DFT results

When Fe8Co7Ni (P4/mmm) (under biaxial strain of -0.5% in the (001) plane) is calculated with EAM (force field), the energy relative to the unstrained cell is 0.202 meV/atom and the mean in-plane stress, positive in tension is -0.578 GPa.

In the lab, InI3O9 (P63) shows a volume of 15.97 Å³/atom (293 K, diffraction). We ran GGA-PBEsol on InI3O9 (P63) and found that its volume is 15.7 Å³ per atom.

We ran GGA-PBE on Sn2Si5Ge (P3m1) (+1% strain applied along the [11-20] axis) and found that its volume is 24.6 Å³ per atom.

In the lab, MoTe2 (P63/mmc) shows a volume of 24.96 Å³/atom (diffraction). We ran LDA on hexagonal MoTe2 and found that its volume is 24.2 Å³ per atom.